First-principles data

crystal & space group & system & functional & remark & result & experiment \\
\hline
KCuAgBiCl$_{6}$ & R3, rhombohedral & - & DFT (r2SCAN) & doubtful: the cell and its end members may not have kept one structure & energy of mixing from KCu2BiCl6 and KAg2BiCl6 in the R-3 structure 0.063 meV/atom & - \\
dibarium pyrophosphate (Ba$_{2}$P$_{2}$O$_{7}$) & C2/m, monoclinic & - & DFT (LDA) & doubtful: it includes the strain energy of another functional's geometry & energy of formation -3.04 eV per atom & - \\
Ga5PAs3Sb & Imm2 & - & DFT-PBEsol & - & calculated smallest direct gap 0.273 eV & - \\
Al$_{2}$BAs$_{3}$ & P3m1, trigonal & -1% strain applied along the [0001] axis & N12 & - & energy relative to the unstrained cell 1.129 meV/atom; uniaxial stress, positive in tension -1.816 GPa & - \\
TiFeO$_{3}$ & Amm2, orthorhombic & - & hybrid DFT (HSE06) & without LO-TO splitting & top optical phonon 679 cm⁻¹ & TiFeO3 (ilmenite, R-3): highest zone-centre phonon = 681.7 cm⁻¹ (300 K, Raman spectroscopy) \\
MgZn$_{4}$Te$_{5}$ & I-4m2, tetragonal & - & DFT-PBEsol & - & lowest optical phonon at the zone centre (negative if imaginary) 35.59 cm⁻¹; mean electronic relative permittivity 8.248; long-wavelength refractive index (mean over directions) 2.872 & - \\
CaMg$_{2}$WO$_{6}$ & R3, rhombohedral & - & vdW-DF2 & - & highest zone-centre vibration of the computed cell 737.0 cm⁻¹ & - \\
Fe$_{2}$Co & I4/mmm, tetragonal & pressure: 16 GPa & hybrid DFT (HSE06) & - & density of states within about 0.2 eV of the Fermi level 0.235 states/eV per atom; spin polarisation near the Fermi level -4.78 %; largest spin moment on one atom 3.089 μB & - \\
orthorhombic Ge₂O₈SnTi & Imm2, No. 44 & - & DFT (r2SCAN) & - & lowest optical phonon at the zone centre (negative if imaginary) 95.56 cm⁻¹ & - \\
Sc$_{3}$RuLi$_{2}$ & P4/mmm, tetragonal & - & DFT (LDA) & doubtful & net moment 0.00 μB per atom & - \\
ZrSe$_{5}$ & Cmcm, orthorhombic & -1.6% strain applied along the [001] axis & optPBE-vdW & without LO-TO splitting & top optical phonon 289 cm⁻¹ & - \\
Cs$_{2}$BaH$_{4}$ & I4/mmm, tetragonal & - & DFT (r2SCAN) & - & lowest optical phonon at the zone centre (negative if imaginary) -92.30 cm⁻¹; mean electronic relative permittivity 2.891; long-wavelength refractive index (mean over directions) 1.700; birefringence (extraordinary less ordinary index) 0.016 & - \\
BaMgAl & I4/mmm & - & TM & - & density of states within about 0.2 eV of the Fermi level 0.679 states/eV per atom & - \\
KNaTl2Cl4 & P2/m & - & mBEEF & - & volume 30.7 Å³ per atom & - \\
Sr$_{2}$Ga$_{2}$Al & Immm, orthorhombic & - & hybrid DFT (HSE06) & - & volume 28.4 Å³ per atom & - \\
CaMgVI$_{6}$ & P312, trigonal & (0001) plane strained biaxially by +2%, remaining dimensions unchanged & vdW-DF-cx & - & calculated band gap 1.29 eV & - \\
CsVP2 & Fd-3m & - & r²SCAN+D3(BJ)-ATM+SOC & - & energy of formation -0.45 eV per atom & - \\
delafossite YCuO2 & R-3m & - & vdW-DF3-opt1 & - & volume 15.1 Å³ per atom & - \\
BaPt$_{2}$Sn$_{2}$ & I4/mmm, tetragonal & - & DFT (r2SCAN) & - & energy of formation -0.77 eV per atom & - \\
SrZn$_{2}$Ga & R-3m, rhombohedral & - & hybrid DFT (HSE06) & - & volume 23.6 Å³ per atom & - \\
Mo$_{2}$PtNi & Pmmm, orthorhombic & - & PET-OMAD-S (machine-learned potential) & - & bulk modulus 264 GPa & - \\
ScAl$_{3}$N$_{4}$ & Amm2, orthorhombic & (010) plane strained biaxially by +2%, remaining dimensions unchanged & hybrid DFT (HSE06) & - & calculated band gap 4.14 eV & - \\
TiNbSi$_{2}$ & Pmc2$_{1}$, orthorhombic & - & PET-OMat-S (machine-learned potential) & - & shear modulus (Hill average) 104.0 GPa; Young's modulus (Hill average) 258.1 GPa; Poisson's ratio (Hill average) 0.241; longitudinal speed of sound in a polycrystal 7.531 km/s; transverse speed of sound in a polycrystal 4.401 km/s; elastic Debye temperature 586.3 K & - \\
In$_{3}$Sn & Pm-3m, cubic & - & DFT-PBEsol & - & Drude plasma energy (mean over directions) 10.00 eV; resistivity times mean free path, ρλ (mean over directions) 7.125 10⁻¹⁶ Ω m² & - \\
GaCl$_{2}$I & C2/m, monoclinic & pressure: 4.5 GPa & HSE06+D3 & - & calculated smallest direct gap 4.206 eV & - \\
CaMg6La & P-6m2 & - & AM05 & - & density of states within about 0.2 eV of the Fermi level 0.875 states/eV per atom & - \\
titanium(II) selenide (TiSe) & P6$_{3}$/mmc, hexagonal & - & TM & - & density of states within about 0.4 eV of the Fermi level 0.582 states/eV per atom & - \\
Ge$_{3}$Sn$_{4}$ & R3m, rhombohedral & - & DFT (r2SCAN) & metallic, and in good metals electrons carry most of the heat; the lattice part leaves out scattering by electrons, so may be too high & lowest optical phonon at the zone centre (negative if imaginary) 25.64 cm⁻¹; mean lattice thermal conductivity at 300 K 11.32 W/(m K); lattice thermal conductivity along the c axis at 300 K 7.955 W/(m K) & - \\
LiCaCl$_{3}$ & R3c, rhombohedral & - & DD-PBE0 & - & calculated band gap 8.90 eV & - \\
In$_{6}$Sb$_{2}$Se$_{3}$S & Amm2, orthorhombic & - & DFT (r2SCAN) & - & energy of formation -0.43 eV per atom & - \\
Mo4SnGeC2 & P-6m2 & - & PET-MAD-S 1.6 (machine-learned potential) & - & volume 14.0 Å³ per atom & - \\
SbRh$_{3}$ & Pm-3m, cubic & ε$_{biax}$ = +1.2% in the (001) plane & DFT (LDA) & - & density of states within about 0.2 eV of the Fermi level 0.618 states/eV per atom; mean Fermi velocity 3.206 10⁵ m/s; energy relative to the unstrained cell 4.439 meV/atom; mean in-plane stress, positive in tension 3.852 GPa & - \\